DFT results

Calculations on L12 Pd3Au in Pm-3m with r2SCAN meta-GGA yield a volume of 15.5 Å³/atom. Calculations on Pb4CdSTe4 in R-3m (at 8 GPa) with DFT-LDA yield a volume of 26.1 Å³/atom. With DFT (PBEsol), we obtain for BaCaZnBi2 in Cmc2_1 a lowest optical phonon at the zone centre (negative if imaginary) of 39.90 cm⁻¹. Calculations on LiBaBO3 in C2/m with OFR2 yield a volume of 12.1 Å³/atom. As measured, LiBaBO3 (P21/c) has a volume of 12.03 Å³/atom (diffraction). With DFT (PBEsol), we obtain for Mg2CdZnTe4 in P-4m2 (+3% biaxial strain in the (110) plane) (remark: without LO-TO splitting) a top optical phonon of 285 cm-1. With AM05, we obtain for La6Zn4AlIn in I4/mmm (remark: doubtful: it includes the strain energy of another functional's geometry) an energy of formation of -0.28 eV/atom. With TM, we obtain for RbK2NaBr4 in P2/m an energy of formation of -1.86 eV/atom. With DFT (PBEsol), we obtain for Hf3Ir2Cu in P4/mmm an energy of formation of -0.64 eV/atom. Calculations on RbLiZnS2 in C2/c (+4.5% biaxial strain in the (100) plane) with r2SCAN meta-GGA yield a volume of 23.2 Å³/atom. Calculations on Cu2Al2S2TeSe in P1 with DFT (PBEsol) (remark: without LO-TO splitting) yield a top optical phonon of 416 cm-1. With r2SCAN meta-GGA, we obtain for Ag2Hg2P2Se3S5 in P1 a mean distance from Se to its nearest neighbour of 2.235 Å. Calculations on InAl4PSb4 in R3m with r2SCAN meta-GGA yield a lowest optical phonon at the zone centre (negative if imaginary) of 32.85 cm⁻¹. Calculations on SnGeSiN4 in Imma with r2SCAN meta-GGA yield a lowest optical phonon at the zone centre (negative if imaginary) of 102.3 cm⁻¹, a mean lattice thermal conductivity at 300 K of 23.64 W/(m K) and a mean lattice thermal conductivity at 300 K with a single isotope of each element of 24.64 W/(m K). With DFT (PBEsol), we obtain for Ta3Co3Rh2 in Amm2 a density of states within about 0.4 eV of the Fermi level of 0.872 states/eV per atom, a shear modulus (Hill average) of 79.67 GPa, a Young's modulus (Hill average) of 216.6 GPa, a highest zone-centre vibration of the computed cell of 232.8 cm⁻¹, an energy of mixing from Ta3Rh5 and Ta3Co5 in the Cmmm structure of 26.89 meV/atom and a Poisson's ratio (Hill average) of 0.359. Calculations on TiCu2Si in P4/mmm with OFR2 yield an energy of formation of -0.28 eV/atom. With revM06, we obtain for SiP in P-3m1 a calculated smallest direct gap of 4.031 eV. When SiP (Cmc21) is measured, the band gap is 1.71 eV. With HSE06 hybrid DFT, we obtain for MnP-type NiSi in Pnma (+2% biaxial strain in the (100) plane, other dimensions held) an energy relative to the unstrained cell of 11.53 meV/atom and a mean in-plane stress, positive in tension of 7.213 GPa. With TASK, we obtain for LiY2AuO2Te2 in P-4m2 a calculated band gap of 1.10 eV. With mBEEF, we obtain for cubic Mg2Si (+1.5% biaxial strain in the (110) plane) an energy relative to the unstrained cell of 4.266 meV/atom and a mean in-plane stress, positive in tension of 2.139 GPa. Calculations on Hf2SnZrSe8 in P3m1 with DFT-LDA yield a hole mass (harmonic mean over directions) of 0.257 m_e. Calculations on rock-salt NbC in Fm-3m (+1.8% shear strain between [110] and [001]) with rev-vdW-DF2 yield a density of states within about 0.2 eV of the Fermi level of 0.371 states/eV per atom, a mean Fermi velocity of 7.944 10⁵ m/s, an energy relative to the unstrained cell of 1.805 meV/atom and a shear stress of 2.931 GPa. Calculations on InAlPSb in Pmm2 with HSE03 yield a calculated band gap of 0.71 eV. Calculations on Pb2CdSnTe4 in P4mm (-2.4% biaxial strain in the (110) plane, other dimensions held) with DFT-LDA yield a density of states within about 0.2 eV of the Fermi level of 0.136 states/eV per atom. Calculations on Y3CoZn2 in P4/mmm with HSE06 hybrid DFT yield a calculated band gap of 0.00 eV. Calculations on KNO3 in R32 with DFT-LDA yield a volume of 15.6 Å³/atom. When KNO3 (R3m) is measured, the volume is 15.92 Å³/atom (diffraction). With r2SCAN+rVV10, we obtain for HgGa2Se2Te2 in C2 a volume of 28.7 Å³/atom. Calculations on NbW3 in Immm (at 8 GPa) with DFT (PBEsol) (remark: without LO-TO splitting) yield a top optical phonon of 275 cm-1. With DFT (PBEsol), we obtain for Ni5AuSn2 in Amm2 an energy of formation of -0.14 eV/atom. With r2SCAN+D4, we obtain for In4PAs2Sb in P-4m2 an energy of formation of -0.31 eV/atom. Calculations on YPdP in P63/mmc (+1% biaxial strain in the (0001) plane) with OFR2 yield a density of states within about 0.2 eV of the Fermi level of 0.335 states/eV per atom, an energy relative to the unstrained cell of 2.742 meV/atom and a mean in-plane stress, positive in tension of 2.450 GPa. Calculations on Ba4LiZn3Ge4 in I-42m with MS2 yield a density of states within about 0.4 eV of the Fermi level of 0.354 states/eV per atom. With vdW-DF3-opt1, we obtain for K5AuI2Br2 in Cm (remark: doubtful: it includes the strain energy of another functional's geometry) an energy of mixing from K5AuI4 and K5AuBr4 in the C2/m structure of 4.450 meV/atom.